Simulation summary

CdClF [Imma, no. 74]
functional: AFQMC on cohesion (with the RPA's size correction)
cohesive energy by AFQMC: 2.97 eV per atom
share of the cohesive energy that comes from correlation: 30 %

CoNiO2 [R-3m, no. 166]
functional: DFT-HSE06
net moment: 0.25 μB per atom

ThFeI5Cl [P1, no. 1]
functional: r2SCAN+U
calculated least direct gap: 2.26 eV

In2ZnTe4 [Fd-3m, no. 227]
functional: HSE06+D3
calculated band gap: 0.68 eV
measured: In2ZnTe4 (phase not stated): band gap 1.41 eV (85 K, indirect, unpolarized reflection)

ZnMoTeO6 [P21212]
functional: DFT-PBE
volume: 14.3 Å³ per atom
measured: volume 13.16 Å³/atom (293 K, diffraction)

InClF2 [P4_2/mnm, no. 136]
functional: r2SCAN+rVV10
energy of formation: -2.37 eV per atom

CdAu2La2 [P4/mbm, no. 127]
functional: DFT-r2SCAN
volume: 26.7 Å³ per atom

Mn2GeN4 [Fd-3m, no. 227]
functional: DFT-r2SCAN
net moment: 0.00 μB per atom